Simulation summary

With PET-OMAD-S (machine-learned potential), we obtain for a neutral Cd vacancy (site 6 of 6) in Cd3SeTe2 [Pm] (24-atom cell, from the pure elements) a defect formation energy of 2.61 eV.

With DFT (PBE), we obtain for a (110) thin film of intermetallic CoFe (t ≈ 12 Å, outermost Fe atoms replaced with Ti) a total density of states (TDOS) at E_F of 0.627 states/eV per atom, a spin polarisation in the vicinity of the Fermi level of -25.47 % and a largest local spin magnetic moment μ_spin of 2.824 Bohr magnetons.

Calculations on Bi2Sb2Se3Te2S [Cm] with PBEsol+D3 (remark: doubtful: it includes the strain energy of another functional's geometry) yield an energy of mixing ΔE_mix (reference states: Bi2Sb2Se3Te3 and Bi2Sb2Se3S3, both in space group Cm) of 22.89 meV atom⁻¹.

Calculations on a (010)-oriented γ-Y2Si2O7 surface [P21/c] (10.8-Å-thick slab) with rev-vdW-DF2 yield an EA of 2.66 eV.

Calculations on B1 LuS with MACE-MPA-0 (machine-learned potential) yield a formation energy per atom of -1.88 eV atom⁻¹. Measurements on it find a formation enthalpy of -416.6 kJ/mol (powder, 298 K, Knudsen effusion mass spectrometry with Gibbs-Duhem integration).

Calculations on a (11-20)-oriented CoNiGe2Si2 surface [R3m] (7.8-Å-thick slab) with r2SCAN meta-GGA (remark: doubtful: it includes the strain energy of another functional's geometry) yield a surface formation energy of 1.31 J m⁻².

With DFT (PBE), we obtain for V substituting for Zr in cubic SrZrO3 [Pm-3m] (1 in 8) an a of 4.138 Å, a mean dopant-site bond length (CN = 6) of 1.981 Å and a relative variation of the volume per atom of -2.410 %.

Calculations on the (001) surface plane of tantalum niobium silicide (Ta2NbSi6) [C222] (6.6-Å-thick slab) with r2SCAN meta-GGA yield a ⟨d_NN⟩ of 2.600 Å, a slab thickness between the outermost nuclei of 4.547 Å and a closest atom–atom distance of 2.548 Å.

Calculations on intermetallic Cs2AgBi [Cmcm] with DFT (PBE) yield an average volume per atom of 46.1 Å3/atom.

With DFT-LDA, we obtain for Si4GeC3 [P-43m] (remark: doubtful) a N(E) within ~0.4 eV of E_F of 0.099 states/eV per atom.

Calculations on the (010) surface of In3P2As [Imm2] (18.9 Å film) with HSE06@PBE yield an EA of 4.19 eV.

Calculations on a (10-10)-oriented wurtzite CdTe surface (15.9-Å-thick slab) with RPBE+D3 yield an ionization potential of 5.17 eV. Experimentally, CdTe (F-43m) has an ionisation energy of 5.9 eV (photoemission threshold).

Calculations on MgZnGe4O10 [Amm2] with DFT (PBE) yield a bulk modulus K of 163 GPa.

Calculations on a neutral missing Sc atom (VSc) in scandium indium oxide (ScInO3) [R32] (supercell of 40 atoms) with AM05 yield a net μ_spin per cell of 3 Bohr magnetons and a largest local spin magnetic moment μ_spin of 0.380 Bohr magnetons.

With DFT (PBEsol), we obtain for a neutral missing O atom (VO) (site 3 of 4) in BiAsO4 [P21/c] (24-atom host supercell, chemical potentials taken from the elemental phases) a defect formation energy of 1.58 eV.

Calculations on a two-dimensional crystal of BiSb3Te6 [Pm] (layer number N = 1) with PBEsol+D3(BJ) yield an ionization potential of 5.07 eV.